Calculated properties

compound & space group & case & functional & remark & result & observed \\
\hline
hexagonal Lu1 O2 Rb1(11$\bar{2}$0) surface & P6$_3$/mmc & film thickness 6.8 Å & MACE-MPA-0 (machine-learned potential) & - & γ$_{surf}$ 0.81 J/m^2 & - \\
A15 V$_3$Ge & Pm$\bar{3}$n & sodium dopant on a germanium site ($\mathrm{Na_{Ge}}$), 1 out of 8 & optPBE-vdW & doubtful: it includes the strain energy of another functional's geometry & energy of substitution 5.32 eV & - \\
tetragonal Ag9 Ga1 In2 & P4/mmm & neutral indium self-interstitial ($\mathrm{In_{i}}$), 24-atom host supercell, chemical potentials taken from the elemental phases & GGA-PBEsol & doubtful & ΔE$_f$ 3.61 eV & - \\
trigonal Hf1 Pt2 S3 Se3 & P3m1 & antimony dopant on a selenium site (SbSe) (site 2 of 3), 1 out of 12 & r²SCAN+rVV10 & doubtful & net spin magnetization integrated over the cell 0.333 μB; maximum atom-resolved spin moment 0.111 μB & - \\
Zr6C2N & - & (101) film, about 10 Å thick ({301} on the underlying tetragonal axes), with Si for the outermost C & r²SCAN & - & calculated electronic band gap 0.00 eV & - \\
Ca1 Mg1 P2 Sr1 & - & (110) slab, film thickness ~8 Å, plane indexed on the ordered lattice, Ba replacing the outermost Ca atoms & HSE & - & calculated electronic band gap 1.22 eV & - \\
Pd4Te & P-421c & (001) surface, 5.7 Å film & rVV10 & - & D(E) averaged from about 0.2 eV below to about 0.2 eV above E$_F$ 0.838 states/eV per atom & - \\
tetragonal Mg2 Sr3 & P4/mbm & barium dopant on a strontium site (BaSr) (4-fold site), 1 out of 18 & mBEEF & doubtful: it includes the strain energy of another functional's geometry & energy of substitution 0.02 eV & - \\
monoclinic Ir1 Si1 Ta1 & P2$_1$/m & zinc dopant on a silicon site (ZnSi) (next to 5 Ir and 4 Ta), 1 out of 12 & r²SCAN+SOC & doubtful: it includes the strain energy of another functional's geometry & energy of substitution 1.75 eV & - \\
tetragonal C5 Hf1 Ti4 & I4/m & - & GGA-PBEsol & - & lowest q = 0 optical phonon frequency ν$_{opt}$ (minus sign if imaginary) 217.8 cm⁻¹ & - \\
monoclinic Mo1 N3 Zr2(100) surface & C2/m & film thickness 17.1 Å & HSE & - & calculated electronic band gap 0.00 eV & - \\
tetragonal silver indium telluride & I$\bar{4}$2d & bismuth dopant on a silver site (BiAg), 1 out of 8 & r²SCAN & - & calculated largest eigenvalue gap in the neighborhood of the Fermi level 0.642 eV; calculated HOMO-LUMO energy gap ΔE$_{HL}$ 0.000 eV & undoped AgInTe2 (I-42d): band gap = 0.96 eV \\
lacroixite (NaAlPO4F) & - & arsenic dopant on a phosphorus site (As_P), 1 in 4 & HSE & - & calculated largest eigenvalue gap in the neighborhood of the Fermi level 6.922 eV; calculated HOMO-LUMO energy gap ΔE$_{HL}$ 6.922 eV & - \\
Ti4Ga5Sn & P4/m & (110) surface, 4.5 Å film & HSEsol & doubtful: it includes the strain energy of another functional's geometry & γ$_{surf}$ 2.18 J/m^2 & - \\
triclinic Br1 Co1 Se1 & P$\bar{1}$ & sulfur dopant on a selenium site (SSe), 1 out of 12 & r²SCANh & - & calculated largest eigenvalue gap in the neighborhood of the Fermi level 1.755 eV; calculated HOMO-LUMO energy gap ΔE$_{HL}$ 1.755 eV & - \\
monoclinic Al2 In2 P3 Sb1 & Cm & - & LDA & - & calculated electronic band gap 0.25 eV & - \\
beta-silver gallium oxide & - & cadmium dopant on a gallium site (CdGa), 1 out of 8 & r²SCAN & - & calculated HOMO-LUMO energy gap ΔE$_{HL}$ 0.000 eV & - \\
Ti2WCu & P4/mmm & neutral Ti vacancy, 32-atom cell & BEEF-vdW & - & D(E) averaged from about 0.4 eV below to about 0.4 eV above E$_F$ 1.019 states/eV per atom & - \\
rhombohedral Cr3 Hf2 W1 & R$\bar{3}$m & zirconium dopant on a hafnium site (ZrHf), with 25% zirconium & r²SCAN & - & D(E) averaged from about 0.4 eV below to about 0.4 eV above E$_F$ 0.616 states/eV per atom & - \\
monoclinic Cu2 Rb2 S4 Zr1(010) surface & C2/m & film thickness 3.8 Å & MVS & - & calculated E$_g$ (direct) 2.357 eV & - \\
monoclinic scandium(III) selenide & C2/c & yttrium dopant on a scandium site (YSc) (site 1 of 2), 1 out of 12 & r²SCAN & - & energy of substitution -0.48 eV & - \\
monoclinic Cl4 O2 Pd3 Pt1 & C2/m & - & GGA-PBEsol & - & m$_e$* 1.22 mₑ & - \\
monoclinic Ag5 Cu2 & C2/m & - & N12 & doubtful: it includes the strain energy of another functional's geometry & enthalpy of formation 0.04 eV/atom & - \\
α-Ta2C & P-3m1 & Ir substituting for Ta, 1 in 18 & r²SCAN & - & energy of substitution 1.98 eV & - \\